## C (Fd-3m), Be on C's site
DD-RSH-CAM results
emission bandwidth at room temperature for electron capture by a center of charge -1: 0.48 eV

## the reaction BHN(C(CH3)(NCH3))(CH3)* → BN(C(CH3)(NCH3))(CH3)* + H* on Ni(111)
r2SCAN+rVV10//rev-vdW-DF2 results
remark: not checked against measurements
reaction energy with each species adsorbed separately: -0.31 eV

## gaseous TaClBr⁻, triplet, anion of: bromochlorotantalum
ωB97X-D3(BJ) results
remark: a ground state's spin is unsure
d(Ta–Cl): 2.338 Å
d(Ta–Br): 2.493 Å
θ_Br-Ta-Cl: 179 °

## bare NiAl(110), Cl atom (bonded to Si; one of 2 alike) of intact adsorbed SiH2Cl2, coverage 1.08 per nm²
r2SCAN ΔSCF on r2SCAN+rVV10 geometries results
remark: its lab check passed, but had no case like this; partly dissociated, with a bond stretched by over 18%
Cl 2p3/2 BE (vs. EF, one-point calibration to experiment): 199.19 eV

## isolated Na⁰–Cr⁰ atom pair, lowest electronic state found, classical scattering by the repulsive part of the potential, by centre-of-mass energy
scalar-relativistic MP2 results
remark: not checked against measurements; less sure, as one determinant describes the pair poorly
momentum-transfer cross section at 100 eV: 2.86 Å²
momentum-transfer cross section at 300 eV: 1.51 Å²
momentum-transfer cross section at 1000 eV: 0.692 Å²
momentum-transfer cross section at 3000 eV: 0.312 Å²

## amorphous SiO2 with 4.1 OH per nm², band of the bend of OH bonded to Si (mixed with the Si-O stretch of OH bonded to Si; the lower in wavenumber of 2 such; 2 modes per cell) at the reacting site before the step O-H* + O-HfCl3* → (O)2HfCl2* + HCl (earlier: HfCl4 binds at O-H and loses Cl as HCl), 1.5 nm² cell
PBEsol results
remark: such values missed their lab check in r2SCAN+rVV10; one small patch, and a learned potential made the glass
intensity-weighted harmonic frequency ΣI_iω_i/ΣI_i: 871 1/cm

## interstitial H in amorphous In-Ga-Zn oxide (In:Ga:Zn = 4:2:3), 168-atom sample no. 3, Fermi level at the conduction band minimum, against ½H2
HSE06 results
remark: a learned potential made the glass; the activation energy is too high, to judge by measurements; corrected for the glass's own relaxation
formation plus migration energy for long-range diffusion, from the lowest-energy site, charge state +1: 0.10 eV

## monoclinic hafnium oxide, complex of oxygen-site nitrogen and hafnium-site indium, charge +3, at a 3-fold site of O, C1 symmetry, local vibrational mode: the 2nd highest of 2, an asymmetric O-N-O stretch
RPBE at r2SCAN's lattice results
remark: its lab check passed, but had no case like this
harmonic vibrational wavenumber: 890 1/cm

## Si (Fd-3m), ordered alloy with As on 1 of 32 Si sites, neutral Si31As cell of symmetry I-43m, in tension along [111], other stresses relaxed
r2SCAN results
remark: run without spin, though a magnetic state lies lower at the highest stress
tensile Cauchy stress σ at a strain of 1%: 1.55 GPa
tensile Cauchy stress σ at a strain of 2.5%: 3.99 GPa
tensile Cauchy stress σ at a strain of 5%: 8.17 GPa
tensile Cauchy stress σ at a strain of 7.5%: 12.0 GPa
tensile Cauchy stress σ at a strain of 10%: 15.3 GPa
tensile Cauchy stress σ at a strain of 12.5%: 17.5 GPa

## interstitial N at the metastable form of the Σ5 (310)[001] symmetric tilt grain boundary in θ-CuAl2, one solute atom per 0.91 nm²
r2SCAN results
remark: not checked against measurements; a lower structure may exist
ΔW_sep per solute atom (Rice-Wang), solute at the most stable site of either fracture surface, negative for embrittlement: 0.01 eV
change in ideal work of separation per area, solute in its most stable free-surface site on either side: 0.00 J/m^2
free-surface segregation energy ΔE_seg^FS in CuAl2, relative to the solute on an interstitial bulk site, for the most stable site on either fracture surface (negative = segregation favored): -0.51 eV

## Σ93 (825)[11-2] symmetric tilt grain boundary in fcc Rh
PBEsol results
remark: not checked against measurements
W_sep (work of separation): 4.23 J/m^2

## O monovacancy close to the am-Al2O3/beta-Ga2O3(-201) heterointerface, 0.7 Å into the amorphous Al2O3 from interface 2, at a site bonded to 2 Al + 2 Ga
HSE06 results
remark: one site in one model; a lower structure may be missing; this method missed its lab check
(+2/0) charge transition level above the VBM of β-Ga2O3: 3.77 eV
transition level below conduction band of β-Ga2O3 (+2/0): 0.42 eV
(+2/0) charge transition level above the VBM of amorphous Al2O3: 3.06 eV
trap depth below the conduction band of amorphous Al2O3, +2/0 transition: 2.38 eV

## reaction Ru(C6H6)(chd)* → Ru(chd)* + C6H6* on Ru/Si-terminated CsCl-type RuSi(110), chd: 1,3-cyclohexadiene
r2SCAN+rVV10//rev-vdW-DF2 results
remark: the same calculation in rev-vdW-DF2 missed its lab check; only an estimate, as no saddle converged
activation barrier relative to the adsorbed reactant: 2.23 eV
TS energy vs. gas-phase reactant: 1.24 eV

## interstitially incorporated O2 molecule in amorphous-phase InGaZnO4, charge 0, as a triplet O2 molecule, with O bonded to no metal, and O bonded to Zn at 2.25 Å
r2SCAN results
remark: a learned potential made the glass
d(O–O): 1.215 Å
highest harmonic wavenumber of the defect with the host atoms frozen: 1490 1/cm
Bader charge averaged over those O atoms: -0.08 e

## amorphous InGaZnO_x (In/Ga/Zn molar ratio 3/1/1), In atom (with a share of the trapped electrons; neighbours O at 2.18, 2.19, 2.25, 2.26 and 2.63 Å; nearest metal In at 2.81 Å; 2.8 Å from the defect) at interstitial H (charge -1; as a hydroxyl; nearest metals In at 2.5 Å, Zn at 2.7 Å, In at 2.7 Å, In at 2.8 Å and In at 3.1 Å)
r2SCAN results
remark: such values missed their lab check, which had only other elements; a learned potential made the glass; it may ionize in a larger cell; metals trap two of the electrons, and in HSE06 such forms are almost never as stable as charge +1; includes a lasting rearrangement of the glass; the sign means little, as η is near 1
QCC C_Q for In-115: 132 MHz
asymmetry ηQ of the quadrupole coupling tensor: 0.82

## the reaction Mo(C2H5)F* → MoF* + C2H5* on Mo(110)
r2SCAN+rVV10//rev-vdW-DF2 results
remark: the same calculation in rev-vdW-DF2 missed its lab check
activation barrier relative to the adsorbed reactant: 0.62 eV

## Si2N2O (Cmc21), Zn on Si's site, net spin 1 μB at charge -1 and 0 μB at charge -2
DD-r2SCAN results
remark: from an extrapolated curve; such barriers missed their lab check, and real ones can be far lower
classical activation energy for hole capture at charge -2, from the CC diagram: 1.01 eV

## nickel disilicide (Fm-3m, #225), nickel-site phosphorus
r2SCAN results
remark: the real crystal may never be dilute in its defects
ΔV_rel, 192-site supercell: 10.4 Å^3
shortest defect–Si distance: 2.44 Å
Bader net charge of the phosphorus atom forming the defect: -1.26 e

## bare W(110) surface, C atom (bonded to 3 H and C; one of 3 alike) of intact adsorbed (2,4-dimethylpentadienyl)(ethylcyclopentadienyl)ruthenium, coverage 0.88 per nm²
r2SCAN ΔSCF on r2SCAN+rVV10 geometries results
remark: not checked against measurements; partly dissociated, with a bond stretched by over 18%
core-level C 1s binding-energy shift (relative to C bonded to 3 H and C in gaseous Ru(EtCp)(dmpd), 1.50 Å from its heavy neighbour, after adding the adsorbate-free surface's work function): -0.30 eV
initial-state part of the C 1s shift (relative to C bonded to 3 H and C in gaseous Ru(EtCp)(dmpd), 1.50 Å from its heavy neighbour, after adding the adsorbate-free surface's work function): 1.65 eV
final-state (screening) part of the C 1s shift (relative to C bonded to 3 H and C in gaseous Ru(EtCp)(dmpd), 1.50 Å from its heavy neighbour, after adding the adsorbate-free surface's work function): -1.95 eV

## Ca2Pd3Ge (R-3m)
r2SCAN results
unit-cell parameter a: 5.6154 Å
c-axis lattice parameter: 12.3122 Å
observed: a = 5.619, c = 12.167 Å (single crystal, single-crystal X-ray diffraction)

## amorphous GaZnO_x (Ga/Zn = 5/1), O atom (neighbours Ga at 1.76 Å (which has 3 O), Ga at 1.79 Å (4 O); 2.21 Å from the defect) at an O vacancy holding one H (charge +1; as H on metal; the missing O was bonded to 3 Ga; nearest metals Ga at 1.7 Å, Ga at 1.8 Å, Ga at 2.2 Å, Ga at 3.5 Å and Ga at 3.5 Å)
HSE06 ΔSCF on r2SCAN geometries results
remark: not checked against measurements; a learned potential made the glass; without the cell's charged background, about 0.2 eV higher per unit of positive charge
O 1s core-level shift (CLS) from the mean O binding energy in the pristine film: -0.54 eV

## reaction AlH3(N(CH3)3)* → AlH3* + N(CH3)3* on Al/Sc-terminated Al3Sc(111) precovered with 16.4 Al per nm², 1.16 nm² cell
optB88-vdW//rev-vdW-DF2 results
remark: the same calculation in rev-vdW-DF2 missed its lab check on clean surfaces' barriers; the surface itself rearranges; the layer rearranges into a lower form than its reference; only an estimate, as no saddle converged
activation barrier relative to the adsorbed reactant: 0.64 eV
TS energy vs. gas-phase reactant: -0.67 eV
ETS(covered) − ETS(clean), both relative to the gas phase: 0.20 eV

## WAl5 (P6_322, #182), vacancy on the tungsten sublattice
PBEsol + dilute-defect thermodynamics results
remark: not checked against measurements
low-T effective defect formation energy, E_f^eff, for the on-stoichiometry crystal: 2.14 eV

## amorphous Si3N4 with 4.3 NH2 and 4.3 NH per nm², reaction NH2* + Si(OH)(OtBu)3 → C12H27O4Si* + NH3 (Si(OH)(OtBu)3 = tris(tert-butoxy)(hydroxy)silane), 1.16 nm² cell
optB88-vdW//r2SCAN+rVV10 results
remark: not checked against measurements; its edge-sharing tetrahedra may be unusually reactive; one patch of a glass that a learned potential made; the slab has a lower form
ΔE_rxn (separated reactants → separated products): -1.77 eV
ΔE, separated reactants → separated products, annealed surface: -1.98 eV